Compound & Space group & Case & Method & Result & measured \\
\hline
M'-YTaO$_{4}$ & - & +3% biaxial strain in the (100) plane & PBEsol & lattice constant a 5.004 Å; lattice constant b 5.584 Å; lattice constant c 5.445 Å; density 7.340 g/cm³; mean distance to the nearest neighbour 1.987 Å; shortest distance from O to its first shell of neighbours 1.879 Å & YTaO4 (M' monoclinic, P2/c): density = 7.55 g/cm³ (lightly doped phosphor); YTaO4 (P2/c): a = 5.108 Å (powder XRD, on the paper's own axes) \\
Sc2Fe2In & P4/mbm & - & PBE & lattice constant a 6.970 Å; lattice constant c 3.711 Å & - \\
hexagonal WP & P-6m2, no. 187 & +2% uniaxial strain along [11-20] & PBE & lattice constant a 3.250 Å; lattice constant c 3.197 Å; density 12.04 g/cm³; mean distance to the nearest neighbour 2.467 Å; shortest distance from W to its first shell of neighbours 2.467 Å; longest distance from W to its first shell of neighbours 2.478 Å & unstrained WP (MnP type, Pnma): density = 12.06 g/cm³ (direct density measurement) \\
Hf3Mo3CN5 & P3m1 & - & PBE & lattice constant a 3.169 Å; lattice constant c 15.25 Å; density 11.34 g/cm³; mean distance to the nearest neighbour 2.189 Å & - \\
Ta3NbAs3P & C2 & - & PBE & lattice constant a 4.862 Å; lattice constant b 11.65 Å; lattice constant c 4.859 Å; density 10.75 g/cm³; mean distance to the nearest neighbour 2.586 Å; β of the conventional cell 90.08 ° & - \\
brannerite-type CdV$_{2}$O$_{6}$ & - & +3% biaxial strain in the (010) plane & PBEsol & lattice constant a 9.658 Å; lattice constant b 3.476 Å; lattice constant c 7.159 Å; density 4.666 g/cm³; mean distance to the nearest neighbour 1.779 Å; shortest distance from V to its first shell of neighbours 1.666 Å & CdV2O6 (C2/m): a = 9.37, c = 6.955 Å (powder X-ray diffraction, on the paper's own axes); unstrained CdV2O6 (C2/m): density = 4280 kg/m³, or 4.28 g/cm³ \\
monoclinic TaNb$_{5}$N$_{6}$ & C2/m, no. 12 & -2% biaxial strain in the (001) plane & PBEsol & lattice constant a 15.74 Å; lattice constant b 3.014 Å; lattice constant c 5.495 Å; density 9.849 g/cm³; mean distance to the nearest neighbour 2.135 Å; shortest distance from N to its first shell of neighbours 2.093 Å & - \\
orthorhombic CsCu$_{2}$Cl$_{3}$ & Cmcm, no. 63 & -0.8% biaxial strain in the (001) plane & r²SCAN & lattice constant a 9.731 Å; lattice constant b 12.11 Å; lattice constant c 5.300 Å; density 3.896 g/cm³; mean distance to the nearest neighbour 2.507 Å; shortest distance from Cs to its first shell of neighbours 3.494 Å & CsCu2Cl3 (Cmcm): a = 9.498, b = 11.887, c = 5.594 Å (diffraction, on the paper's own axes) \\